Simulation summary

Na2TlInCl4 [P2/m], on the lattice of Na2TlInBr4 / revM06 / theoretical electronic band gap 5.05 eV
PbZnSn2Se4 [No. 47], in the PbCdSn2Se4 lattice / DFT (PBEsol) / theoretical electronic band gap 0.00 eV
SbTaO4 [No. 88] / GW (G0W0 from HSE06) / theoretical electronic band gap 3.64 eV [measured: SbTaO4 (Pna21): band gap 3.7 eV (powder, diffuse reflectance)]
K2Na2TiTe4 [No. 21], -2% isotropic strain within the (100) plane / r2SCAN meta-GGA / theoretical electronic band gap 1.43 eV
InAlB2As4 [Pmm2], on the lattice of InAlB2P4 / GW (G0W0 from r2SCAN) / theoretical electronic band gap 0.58 eV
Li2YRhO4 [No. 10], in the Li2ScRhO4 lattice / optB88-vdW / theoretical electronic band gap 1.28 eV
In2GaAlN4 [R3m] / GW (G0W0 from r2SCAN) / theoretical electronic band gap 1.44 eV
KLi2As [No. 160] / BLYP / theoretical electronic band gap 0.39 eV
Fr2CsHF2 [No. 12] / HSE06 hybrid DFT / theoretical electronic band gap 3.74 eV
Mg2CdZn2O5 [No. 119] / HSE06 hybrid DFT / theoretical electronic band gap 2.75 eV
4H-SiC / DFT-LDA / theoretical electronic band gap 2.17 eV [measured: band gap 3.23 eV (4H, 300 K)]
ZnGeO3 [No. 148], in the ZnSnO3 lattice / GW (G0W0 from HSE06) / theoretical electronic band gap 3.32 eV
Cs2K2H3Br [Pmmm] / r2SCAN meta-GGA / theoretical electronic band gap 3.04 eV
Al4PAs3 [P-4m2] / WC / theoretical electronic band gap 1.23 eV
Ga3NP2 [No. 44], +1.6% isotropic strain within the (001) plane / B1WC / theoretical electronic band gap 1.22 eV
TlScCdF6 [No. 149], in the CsScCdF6 lattice / r2SCANh / theoretical electronic band gap 6.22 eV